Calculated properties

tetragonal ZnPtO<sub>2</sub> in P-4m2 was studied in HSE, where its enthalpy of formation equals -0.9 eV per atom. Within r²SCAN, Sc3Hf6Ir6PdPt2Bi3Sb6 in Imm2 is found to have an enthalpy of formation of -1.0 eV per atom. NaSnCl3 in R3c was studied in r²SCAN+rVV10, where its enthalpy of formation equals -1.6 eV per atom. Within r²SCAN, rhombohedral Ca<sub>3</sub>LaO<sub>4</sub> in R-3m is found to have an enthalpy of formation of -3.1 eV per atom. monoclinic Ba<sub>3</sub>Ru<sub>2</sub>O<sub>10</sub> in Cm was studied in r²SCAN, where its enthalpy of formation equals -1.9 eV per atom. triclinic Mo<sub>4</sub>O<sub>7</sub>F in P1 was studied in r²SCAN, where its enthalpy of formation equals -2.1 eV per atom. monoclinic Pd<sub>5</sub>Ga<sub>2</sub>O<sub>8</sub> in C2/m was studied in r²SCAN, where its enthalpy of formation equals -1.0 eV per atom. Within HSE, Cu3VTe4 in P-43m is found to have an enthalpy of formation of -0.4 eV per atom. rhombohedral NaInSe<sub>2</sub> in R-3m was studied in r²SCAN+rVV10, where its enthalpy of formation equals -1.0 eV per atom. Within r²SCAN, rock-salt chromium nitride in Fm-3m is found to have an enthalpy of formation of -0.9 eV per atom. Experiment gives it a formation enthalpy of -118.1 kJ/mol (NaCl type). Ba4Y3AgAl4O15 in P63mc was studied in r²SCAN, where its enthalpy of formation equals -3.2 eV per atom. Within r²SCAN+rVV10, trigonal RbK₂CoV₂O₈ in P-3m1, #164 (spin-paired calculation) is found to have an enthalpy of formation of -2.3 eV per atom. Within r²SCANh, monoclinic MgZn<sub>2</sub>Al<sub>3</sub>Sb<sub>3</sub>Te<sub>3</sub> in P2<sub>1</sub> is found to have an enthalpy of formation of -0.5 eV per atom. Within r²SCAN+U, cubic MgFe<sub>2</sub>O<sub>4</sub> (magnesium ferrite) in Fd-3m is found to have an enthalpy of formation of -2.1 eV per atom. As measured, MgFe2O4 (Fd-3m) has a formation enthalpy of -1428 kJ/mol (α, cubic). tetragonal TlBa<sub>3</sub>Cu<sub>8</sub>Te<sub>2</sub>Se<sub>6</sub> in P4/mmm was studied in r²SCAN, where its enthalpy of formation equals -0.8 eV per atom. Within r²SCAN+D4, triclinic (BF<sub>3</sub>)(SeOF<sub>2</sub>)(CF<sub>4</sub>)<sub>2</sub> in P1 is found to have an enthalpy of formation of -2.1 eV per atom. Within r²SCAN, In2BiTe in R-3m is found to have an enthalpy of formation of -0.2 eV per atom. Within r²SCAN+rVV10, tetragonal Rb<sub>2</sub>PdSnTe<sub>4</sub> in I4/mcm is found to have an enthalpy of formation of -0.7 eV per atom. monoclinic MgZnWO<sub>4</sub>F<sub>2</sub> in P2/c was studied in r²SCANh, where its enthalpy of formation equals -2.7 eV per atom. Within r²SCAN+rVV10, monoclinic Cs<sub>4</sub>In<sub>4</sub>O<sub>7</sub> in C2 is found to have an enthalpy of formation of -1.6 eV per atom. Within r²SCAN, B2 CeAl is found to have an enthalpy of formation of -0.3 eV per atom. In the lab, CeAl (Cmcm) shows a formation enthalpy of -92 kJ/mol (give or take 0.031, at 300 K, by direct isoperibol calorimetry). Within r²SCAN, cubic Rh<sub>2</sub>MnGa in Fm-3m is found to have an enthalpy of formation of -0.7 eV per atom. Within r²SCAN, antiperovskite YPd<sub>3</sub>B is found to have an enthalpy of formation of -0.6 eV per atom. NiPt3O6 in Pbam was studied in r²SCAN+U, where its enthalpy of formation equals -0.8 eV per atom.